C40 CrSi2 in P6222 by SevenNet-l3i5 (machine-learned potential) -> average volume per atom 11.9 Å³ per atom; vs measured: volume 12.02 Å³/atom (diffraction)
Au-Ag-Cd compound Au4Ag2Cd3 in C2/m, No. 12 by HISS -> calculated band gap 0.00 eV
rubidium manganese mercury chloride Rb2MnHgCl6 in R-3, No. 148, neutral V_Cl, 30-atom supercell, referenced to the pure elements by MACE-MPA-0 (machine-learned potential) (remark: not the ground state) -> E_form 1.30 eV
K3CrO8 in I-42m, Ba substituting for K (12-fold site), 1 in 6 by HSE06 -> calculated largest energy gap near the Fermi level 2.074 eV, calculated E_gap (HOMO-LUMO) 0.000 eV, total magnetic moment per cell 3 μB, largest single-site spin moment (m_max) 1.684 μB
Cr-Ni compound CrNi4 in I4/m, No. 87, (001)-oriented surface, film 5.2 angstroms in thickness by LDA -> surface formation energy 3.50 J m⁻²
Ge2SnCl7F in Cm by vdW-DF-cx (remark: doubtful) -> electron effective mass m* 0.97 m_e
Mg-Pt-In compound MgPtIn in I4mm, No. 107, (100)-oriented surface, film 8.7 angstroms in thickness by BEEF-vdW -> calculated band gap 0.00 eV
Sc5PBi3As in Imm2, No. 44 by PET-OMat-S (machine-learned potential) -> average volume per atom 24.3 Å³ per atom